DFT results

With HSE, we obtain for body-centered orthorhombic BeH2 a shear modulus (isotropic average) of 25.9 GPa, a Young's modulus of a randomly oriented polycrystal of 57.7 GPa, a Poisson coefficient ν in the isotropic approximation of 0.116, an elastic stiffness coefficient c11 of 46.0 GPa, an elastic stiffness coefficient c12 of 0.3 GPa and an elastic stiffness coefficient c13 of 1.9 GPa.
With RPBE, we obtain for cubic SrF2 (Fm-3m, No. 225) a longitudinal acoustic velocity (vL) of 4.84 km s⁻¹, a shear-wave speed of 2.67 km s⁻¹ and a Debye temperature of 339 K. Experiment gives SrF2 (Fm-3m) a longitudinal speed of sound of 5.248 km/s (fluorite, 295 K, Hill average of single-crystal constants, ultrasonic pulse), a transverse speed of sound of 2.844 km/s (fluorite, 300 K, Hill average of single-crystal constants, ultrasonic pulse) and a Debye temperature of 372.8 K (fluorite, 300 K, from elastic constants, Hill average of single-crystal constants, ultrasonic pulse).
Calculations on AuTeI (P21/c, No. 14) with HSE yield a unit-cell parameter a of 8.034 angstrom, a lattice parameter b of 7.823 angstrom, a cell length c of 7.308 angstrom and a β of 106.68 °. Measurements on it find a = 7.313, b = 7.624, c = 7.255 Å (crystal structure determination, on the paper's own axes).
Calculations on kesterite Cu2ZnGeS4 with optB86b-vdW yield an average volume per atom of 18.7 Å^3/atom.